Formula; Space group; System; Functional; Remark; Result; measured
Bi2TaYO8; Immm; -; SevenNet-0 (machine-learned potential); -; "shear modulus (VRH average) 49.53 GPa; aggregate Young's modulus Y (VRH) 131.8 GPa; highest Γ-point phonon frequency of the simulation cell 751.9 cm⁻¹; Poisson's ratio (Voigt–Reuss–Hill average) 0.331; aggregate compressional wave velocity V_P 5.073 km s⁻¹; transverse elastic wave velocity in the polycrystal 2.550 km s⁻¹"; -
NaKCsP; P-3m1; -; SevenNet-l3i5 (machine-learned potential); -; cell volume per atom 35.0 Å^3/atom; -
Ba2PBr; R-3m; -; HSE06; -; calculated band gap 2.00 eV; -
Cu3NiPt4; P4/mmm; uniaxial strain ∥ [100]: +3%, transverse dimensions constant; HSE06; -; net spin moment 0.21 Bohr magnetons per atom; -
CuZnPtFe; I-4m2; -; MACE-MPA-0 (machine-learned potential); -; cell volume per atom 13.6 Å^3/atom; -
Cu2SnTe3; Cc; Cc order; GGA-PBEsol; -; ΔE_f -0.10 eV atom⁻¹; Cu2SnTe3 (phase not stated): formation enthalpy = -118.7 kJ/mol (298 K, EMF)
FeSeO; P21/c; biaxial ε_∥ = +2.4%, (100) plane; HSE06; doubtful: the k-points may have missed a band edge, or a crossing of bands; calculated direct band gap 3.066 eV; -
V3B4; Immm; [001] axis strained uniaxially by +3%; HSE06; -; near-Fermi-level density of states (DOS, window half-width ≈ 0.2 eV) 0.281 states/eV per atom; -
LiRbGeF6; P312; biaxial ε_∥ = +2%, (11-20) plane; HSE06; -; "calculated direct band gap 8.596 eV; optical transition energy (median) 18.42 eV; energy relative to the unstrained structure 1.138 meV/atom; half-trace of the in-plane stress tensor (compression negative) 0.942 GPa"; -
Fe2Te; Cmcm; -; rVV10; doubtful; "near-Fermi-level density of states (DOS, window half-width ≈ 0.2 eV) 0.724 states/eV per atom; maximum local spin moment 0.470 Bohr magnetons"; -
Ag6Ge2O7; P21; -; PET-OMAD-S (machine-learned potential); -; cell volume per atom 14.2 Å^3/atom; volume = 14.50 Å³/atom (diffraction)
SnNi2PtSc4; R-3m; -; MACE-MPA-0 (machine-learned potential); -; cell volume per atom 18.1 Å^3/atom; -
TiMo2Si3Ge3; C2; +2.4% uniaxial strain along [010]; LDA; -; "near-Fermi-level density of states (DOS, window half-width ≈ 0.2 eV) 0.395 states/eV per atom; energy relative to the unstrained structure 7.406 meV/atom; uniaxial stress (tension positive) 6.763 GPa"; -
Pt5Zn; P4/mmm; -; LDA (VWN); -; near-Fermi-level density of states (DOS, window half-width ≈ 0.2 eV) 1.285 states/eV per atom; -
Au8Pt; I4/mmm; -; optPBE-vdW; -; cell volume per atom 18.0 Å^3/atom; -
BaF2 (barium fluoride); P63/mmc; under 8 GPa pressure; TPSSh; -; "calculated direct band gap 7.254 eV; optical transition energy (median) 14.64 eV"; BaF2 (fluorite, Fm-3m) at ambient pressure: smallest direct gap = 11.0 eV (single crystal, Γ15-Γ1 interband transition, above exciton peak, reflection spectra)